Calculated properties

Within GGA-PBEsol, BaLi2AlS4 (I222) is found to have a bulk modulus of 42 GPa. Within r²SCAN, B1 InN is found to have a bulk modulus of 186 GPa. Experiment gives it a bulk modulus of 170 GPa. Within PET-OMat-S (machine-learned potential), Cd3Zn3S2Se4 (P3m1) is found to have a bulk modulus of 52 GPa. Cd2HgZnS4 (Pmm2) was studied in Stillinger-Weber (force field), where its bulk modulus equals 65 GPa. Within r²SCAN, Mn3Pd2 (P4/mmm) (remark: not the ground state; doubtful: it relaxed to a cell whose proportions differ from the given one's by over 8%) is found to have a bulk modulus of 124 GPa. Within GGA-PBEsol, Ti3MnFe2 (P4/mmm) is found to have a bulk modulus of 202 GPa. Pd3MgO6 (Cmmm) was studied in PET-OMat-S (machine-learned potential), where its bulk modulus equals 168 GPa. Within PET-OMat-S (machine-learned potential), FePb2 (I4/mcm) is found to have a bulk modulus of 48 GPa. BaSrCu2Ga2 (P-3m1) was studied in HSE, where its bulk modulus equals 39 GPa. ordered PtGeTe0.75S0.25 (R3) was studied in PET-MAD-S 1.6 (machine-learned potential), where its bulk modulus equals 121 GPa. Within PET-OMat-S (machine-learned potential), NbAu3 (Pmmn) is found to have a bulk modulus of 158 GPa. RuPt5Al6 (C2/m) was studied in GGA-PBEsol (remark: doubtful: it relaxed to a cell whose proportions differ from the given one's by over 8%), where its bulk modulus equals 194 GPa. Within GGA-PBEsol, PtAlGe (F-43m) is found to have a bulk modulus of 137 GPa. PbCaS2 (R-3m) was studied in PET-OMat-S (machine-learned potential), where its bulk modulus equals 53 GPa. Within PET-MAD-S 1.6 (machine-learned potential), LaScOs (P4/nmm) (remark: doubtful: it relaxed to a cell whose proportions differ from the given one's by over 8%) is found to have a bulk modulus of 82 GPa. Mg2LaBiO6 (R-3) was studied in SevenNet-l3i5 (machine-learned potential), where its bulk modulus equals 116 GPa. Within GGA-PBEsol, InAl3As3Bi (P3m1) is found to have a bulk modulus of 58 GPa. Within GGA-PBEsol, CuAl2-type Ta2Ni (I4/mcm) is found to have a bulk modulus of 234 GPa. Cr2Ni3Pt3 (Fmmm) was studied in GGA-PBEsol, where its bulk modulus equals 239 GPa. Zr6PtBi2 (P-62m) was studied in HSE, where its bulk modulus equals 119 GPa. ZrTi3Co4Si4 (I4mm) was studied in SevenNet-0 (machine-learned potential) (remark: doubtful: it relaxed to a cell whose proportions differ from the given one's by over 8%), where its bulk modulus equals 143 GPa. Within PET-OMat-S (machine-learned potential), Cs2TlInI4 (P2/m) is found to have a bulk modulus of 11 GPa. Hf2InO (R3m) was studied in GGA-PBEsol, where its bulk modulus equals 141 GPa. TaTi2Ru (P4/mmm) was studied in GGA-PBEsol, where its bulk modulus equals 187 GPa.